Simulation summary

[DFT-r2SCAN] rhombohedral palladium gold phosphide Pd3AuP8 (#148), B_i^{0} center, 24-atom supercell: electronic density of states near the Fermi level (within about 0.4 eV) = 0.336 states/eV per atom
[DFT-PBEsol] lanthanum palladium germanide La2Pd2Ge, film, in (100) orientation,, ca. 11 Å thick, in the ordered crystal's own setting, outermost La sites occupied by Y: calculated band-gap energy = 0.00 eV
[DFT-r2SCAN] Ta4W5 (I4/mmm): electronic density of states near the Fermi level (within about 0.2 eV) = 0.596 states/eV per atom
[DFT-PBEsol] (001)-oriented orthorhombic intermetallic Ti5Co6Zn surface (#71), d_slab = 18.6 Å: mean distance to the closest neighbouring atom = 2.456 Å, vertical distance between the film's topmost and bottommost nuclei = 16.77 Å, smallest interatomic separation = 2.312 Å
[DFT-HSE06] monoclinic barium thorium copper sulfide Ba2ThCu2S5 (#12): calculated maximum bandgap in the neighbourhood of the Fermi energy = 1.869 eV, calculated HOMO-LUMO energy gap ΔEHL = 1.869 eV [experiment: band gap = 1.86 eV (single crystal, single-crystal optical measurement)]
[DFT-r2SCAN] (010)-oriented monoclinic silver gold sulfide AgAuS2 surface (#12), d_slab = 7.2 Å: mean distance to the closest neighbouring atom = 2.375 Å, vertical distance between the film's topmost and bottommost nuclei = 6.916 Å, smallest interatomic separation = 2.332 Å
[TPSS] (100)-oriented orthorhombic Mg2SSe surface (#59), d_slab = 7.5 Å: calculated band-gap energy = 1.86 eV
[PBEsol+DMFT] β-RbCrCl3 (C2/m) (remark: not the ground state): max. long-lived d moment (PM state) = 3.944 Bohr magnetons, maximum short-time (τ = 0) d-shell moment = 3.997 Bohr magnetons